Simulation summary

SnS2, 2D form, uniaxial Δa/a_0 = +4% at fixed transverse dimensions, with a the shortest lattice vector | PBEsol0 | calculated E_g (direct): 3.337 eV
berlinite AlPO4 (space group P3121), +2% biaxial strain in the (0001) plane, other dimensions held | DFT (LDA) | calculated E_g (direct): 5.292 eV
InGaN2 (space group P-4m2), +1.8% shear strain between [110] and [001] | HSE06@PBE | calculated E_g (direct): 1.332 eV; vs lab value: In0.5Ga0.5N (alloy, wurtzite, P63mc): band gap = 1.75 eV (film, 295 K, optical absorption)
ordered Ga0.5Al0.5Sb (space group R3m), P = 3 GPa | RPBE | calculated E_g (direct): 0.794 eV
ordered Ge0.25Si0.75 (space group P-4m2), -1.5% isotropic strain within the (100) plane | DFT (LDA) | calculated E_g (direct): 0.330 eV
ordered MoSe0.5Te1.5 (space group P3m1) | revTPSS | calculated E_g (direct): 0.835 eV
PbSi4C5 (space group I-4m2) | AM05 | calculated E_g (direct): 0.767 eV
rutile SnO2 (space group P42/mnm), +1.5% axial strain in the [100] direction | DFT-HSE06 | calculated E_g (direct): 2.810 eV; vs lab value: unstrained SnO2 (P42/mnm): band gap = 3.6 eV (bulk)
ordered Ge0.5Sn0.5O2 (space group P21) | DFT-r2SCAN | calculated E_g (direct): 2.869 eV
Sr2AlTaO6 (space group P4/mmm), -1% axial strain in the [100] direction | HSE06@PBE | calculated E_g (direct): 3.587 eV
β-Si3N4 (space group P63/m), +1% isotropic strain within the (0001) plane | GFN1-xTB (tight binding) | calculated E_g (direct): 4.962 eV; vs lab value: unstrained Si3N4 (c (cubic), Fd-3m): band gap = 4.8 eV
Hf3ZrS3Se5 (space group P3m1), +3.6% isotropic strain within the (0001) plane | HSE06@PBE | calculated E_g (direct): 2.087 eV
Hf2GeSiO8 (space group I-4), -3% isotropic strain within the (110) plane | HSE06@PBE | calculated E_g (direct): 6.507 eV
Zn5Ge3O8 (space group Cm) | PBE0@PBE | calculated E_g (direct): 1.865 eV
HfGe2TiO8 (space group C2/m), on the lattice of HfZr2TiO8 | r²SCAN0 | calculated E_g (direct): 3.412 eV
cubic CsI | DFT-PBE | calculated E_g (direct): 3.779 eV; vs lab value: band gap = 6.0 eV (approximate, undoped)
BiInO2S (space group I4mm) | DFT-HSE06 | calculated E_g (direct): 1.990 eV
ZnTe (space group P63mc) | DFT-PBE | calculated E_g (direct): 1.340 eV; vs lab value: ZnTe (zincblende, F-43m): band gap = 2.3 eV
CdMgSSe (space group P3m1), +1.5% (0001) biaxial strain, out-of-plane dimension fixed | DFT-PBE | calculated E_g (direct): 1.544 eV
K2Se3 (space group Cmc21) | GW (G0W0 from PBE) | calculated E_g (direct): 1.566 eV
ordered WSe0.5Te1.5 (space group P3m1) | HSE06@PBE | calculated E_g (direct): 1.396 eV
Zn2InAl3O8 (space group Cm) | HSE06@PBE | calculated E_g (direct): 3.324 eV
AgLiCl2 (space group R-3m), +0.5% axial strain in the [0001] direction | HSE06@PBE | calculated E_g (direct): 4.575 eV
zinc-blende SnC (space group F-43m) | MS2 | calculated E_g (direct): 0.789 eV